We ran DFT-HSE06 on HfVTa4Nb4 (P-1) and found that its mean atomic volume is 18.0 Å3/atom. When MgRh3In2 (P-3m1) is calculated with DFT-r2SCAN, the mean atomic volume is 15.9 Å3/atom. We ran DFT-r2SCAN on Ba3Se2Te (No. 164) and found that its mean atomic volume is 39.0 Å3/atom. When tetragonal scheelite BiVO4 (I41/a) (-2% biaxial strain in the (001) plane) is calculated with r²SCAN+D3(BJ)-ATM, the mean atomic volume is 12.4 Å3/atom. As measured, unstrained BiVO4 (Pbcn) has a volume of 13.46 Å³/atom (diffraction). When Bi2STeF2 (No. 156) is calculated with optB88-vdW, the mean atomic volume is 24.4 Å3/atom. When Ta2NbRu3Ni3Cu3 (No. 2) is calculated with HSE12s, the mean atomic volume is 13.1 Å3/atom. When Cs2SrMnI4Br2 (No. 139) is calculated with r²SCAN+rVV10, the mean atomic volume is 41.3 Å3/atom. When Nb2AuC (No. 166) ((10-10) in-plane biaxial strain of +1%) is calculated with DFT-r2SCAN, the mean atomic volume is 15.2 Å3/atom.